[PET-MAD-S 1.6 (machine-learned potential)] magnesium zinc oxide (Mg6ZnO7) (R-3m) (remark: without LO-TO splitting): top zone-centre optical mode = 717 cm^-1
[GGA-PBEsol] corundum V2O3 (R-3c) (remark: without LO-TO splitting): top zone-centre optical mode = 633 cm^-1
[r²SCAN] F2GeN2Sr2 (P-3m1) (remark: without LO-TO splitting): top zone-centre optical mode = 1013 cm^-1
[r²SCAN+D3(BJ)] NbSe2 (niobium diselenide) (P63/mmc) (remark: without LO-TO splitting): top zone-centre optical mode = 314 cm^-1
[MACE-MPA-0 (machine-learned potential)] intermetallic SrMgAuGa (R3m) (remark: without LO-TO splitting): top zone-centre optical mode = 218 cm^-1
[r²SCAN] intermetallic W2Nb (Cmcm), (100)-plane biaxial strain: -2.4% (remark: without LO-TO splitting): top zone-centre optical mode = 278 cm^-1
[r²SCAN] intermetallic Mg2NiAg3 (R-3m), lattice parameters set to Mg2NiCu3 values (remark: without LO-TO splitting): top zone-centre optical mode = 462 cm^-1
[r²SCAN] intermetallic MgCdSc8Zr2 (I4/mmm), (110)-plane biaxial strain: -0.8% (remark: without LO-TO splitting): top zone-centre optical mode = 270 cm^-1
[DFT-LDA] intermetallic Ti4NiAu (P4/mmm) (remark: without LO-TO splitting): top zone-centre optical mode = 331 cm^-1
[HSE] intermetallic ScPt2Zn3 (P6/mmm) (remark: without LO-TO splitting): top zone-centre optical mode = 291 cm^-1
[WC] rubidium gold chloride (Rb2AuCl) (Cmcm) (remark: without LO-TO splitting): top zone-centre optical mode = 156 cm^-1
[r²SCAN] Al4CN2O (I-42m), at a pressure of 9 GPa (remark: without LO-TO splitting): top zone-centre optical mode = 884 cm^-1
[r²SCAN] intermetallic LiIn5 (P4/mmm) (remark: without LO-TO splitting): top zone-centre optical mode = 264 cm^-1
[PET-OMat-S (machine-learned potential)] hexagonal close-packed lutetium, (11-20)-plane biaxial strain: +1% (remark: without LO-TO splitting): top zone-centre optical mode = 110 cm^-1
[BEEF-vdW] 3R-tantalum diselenide (R3m) (remark: without LO-TO splitting): top zone-centre optical mode = 246 cm^-1
[r²SCAN] zirconium tin copper nitride (ZrSn2CuN) (P4/mmm) (remark: without LO-TO splitting): top zone-centre optical mode = 476 cm^-1
[GGA-PBEsol] SrAl2S4 (strontium thioaluminate) (I422) (remark: without LO-TO splitting): top zone-centre optical mode = 506 cm^-1
[r²SCAN+D3(BJ)] Sc2CH2 (P-3m1), lattice parameters set to Sc2CF2 values (remark: without LO-TO splitting): top zone-centre optical mode = 982 cm^-1
[GGA-PBEsol] F6InSb (R-3), lattice parameters set to SbRhF6 values (remark: without LO-TO splitting): top zone-centre optical mode = 528 cm^-1
[GGA-PBEsol] barium beryllium tin oxide (BaBeSnO4) (Cm) (remark: without LO-TO splitting): top zone-centre optical mode = 798 cm^-1
[r²SCAN] Ba2PtAu (Amm2), on the lattice of Ca2PtAu (remark: without LO-TO splitting): top zone-centre optical mode = 163 cm^-1
[MACE-MPA-0 (machine-learned potential)] intermetallic OsCu5 (Cmmm) (remark: without LO-TO splitting): top zone-centre optical mode = 226 cm^-1
[r²SCAN] lutetium copper gallium sulfide (LuCu2GaS4) (I-4) (remark: without LO-TO splitting): top zone-centre optical mode = 341 cm^-1
[HSE] intermetallic YPd2Al (P63/mmc), at a pressure of 9 GPa (remark: without LO-TO splitting): top zone-centre optical mode = 316 cm^-1
[SevenNet-0 (machine-learned potential)] SrCO3 (strontium carbonate) (R3m) (remark: without LO-TO splitting): top zone-centre optical mode = 1379 cm^-1; vs lab value: SrCO3 (Pnma): highest zone-centre phonon 1546 cm⁻¹ (298 K, Raman spectroscopy)
[r²SCAN] potassium lead hafnium telluride (K2PbHfTe4) (P2/m), at a pressure of 2 GPa (remark: without LO-TO splitting): top zone-centre optical mode = 172 cm^-1
[r²SCAN+D3(BJ)] indium scandium oxide (In3ScO6) (R-3), lattice parameters set to Y3ScO6 values (remark: without LO-TO splitting): top zone-centre optical mode = 592 cm^-1
[GGA-PBEsol] indium gallium aluminum antimonide (In3GaAlSb5) (R3m), sheared by +3% between the [0001] and [1-100] axes (remark: without LO-TO splitting): top zone-centre optical mode = 308 cm^-1
[GGA-PBEsol] strontium tin telluride (Sr4SnTe5) (I4/mmm), -1.5% uniaxial strain parallel to [001] (remark: without LO-TO splitting): top zone-centre optical mode = 151 cm^-1
[r²SCAN] CdSSeZn (P3m1), (0001)-plane biaxial strain: -0.8% (remark: without LO-TO splitting): top zone-centre optical mode = 332 cm^-1
[GGA-PBEsol] intermetallic PbSn (R-3m), -1% uniaxial strain parallel to [1-100] (remark: without LO-TO splitting): top zone-centre optical mode = 161 cm^-1
[GGA-PBEsol] AlAsIn2P2 (Cm), at a pressure of 2 GPa (remark: without LO-TO splitting): top zone-centre optical mode = 418 cm^-1